DFT results

FeCo<sub>3</sub>Al<sub>2</sub> in P4/mmm
functional: DFT (PBEsol)
mean atomic volume: 11.2 A^3/atom

CsNiH in Cmcm
functional: hybrid DFT (HSE06)
mean atomic volume: 23.5 A^3/atom

D019 Fe<sub>3</sub>Sn, -2.4% (0001) biaxial strain
functional: SCAN+rVV10
mean atomic volume: 13.4 A^3/atom
observed: unstrained Fe3Sn (P63/mmc): volume = 13.98 Å³/atom (diffraction)

Bi<sub>4</sub>As<sub>2</sub>Se<sub>3</sub>S in Cm
functional: DFT (r2SCAN)
mean atomic volume: 28.3 A^3/atom

CaS<sub>3</sub> in Aea2
functional: vdW-DF2
mean atomic volume: 23.9 A^3/atom

Mn<sub>2</sub>B in I4/mcm
functional: HSEsol
mean atomic volume: 8.2 A^3/atom
observed: volume = 9.29 Å³/atom (diffraction)

RuIr in Pmma
functional: MACE-MPA-0 (machine-learned potential)
mean atomic volume: 14.1 A^3/atom

InN in F-43m
functional: vdW-DF3-opt1
mean atomic volume: 15.6 A^3/atom
observed: InN (P63mc): volume = 15.39 Å³/atom (diffraction)

LaAg2Si2 in Fmmm
functional: SevenNet-0 (machine-learned potential)
mean atomic volume: 19.9 A^3/atom
observed: LaAg2Si2 (I4/mmm): volume = 19.63 Å³/atom (diffraction)

MgPb<sub>4</sub>S<sub>5</sub> in R-3m
functional: MACE-MPA-0 (machine-learned potential)
mean atomic volume: 25.3 A^3/atom

ZrTaNb<sub>2</sub>Ge<sub>2</sub> in P4mm
functional: DFT (PBEsol)
mean atomic volume: 17.4 A^3/atom

In<sub>2</sub>S<sub>2</sub>Se in R-3m
functional: vdW-DF-cx
mean atomic volume: 23.2 A^3/atom